- Cd2LuSbO6 (C2/m): MACE-MPA-0 (machine-learned potential) volume 13.0 Å³/atom
- PtIr3Al4 (Im-3m): OFR2 volume 13.6 Å³/atom
- Ba2LiO2F (R-3m, #166): HSE06 hybrid DFT volume 21.5 Å³/atom
- TiV2AlC2 (P63/mmc, #194): MACE-MPA-0 (machine-learned potential) volume 11.3 Å³/atom
- Sn3S2Te4 (P3m1, #156), +4.5% [11-20] uniaxial strain: rev-vdW-DF2 volume 28.0 Å³/atom
- NiCN2 (P63/mmc): SevenNet-l3i5 (machine-learned potential) volume 9.8 Å³/atom; vs experiment: volume 9.98 Å³/atom (293 K, diffraction)
- TiMo2Al2 (P4/mbm), -2.4% biaxial strain in the (110) plane: PET-OMat-S (machine-learned potential) volume 15.2 Å³/atom
- ruthenium monoboride (P-6m2, #187), at 6 GPa: SOGGA volume 9.7 Å³/atom
- Ba2HfBiO6 (R-3, #148): SevenNet-l3i5 (machine-learned potential) volume 16.0 Å³/atom
- CdInPS (R3m): PET-OMAD-S (machine-learned potential) volume 25.1 Å³/atom
- Cu2ZnSiTe4 (Aem2): DFT (PBEsol) volume 26.1 Å³/atom
- Ti3Co3RuAl (C2221, #20): r2SCAN meta-GGA volume 13.2 Å³/atom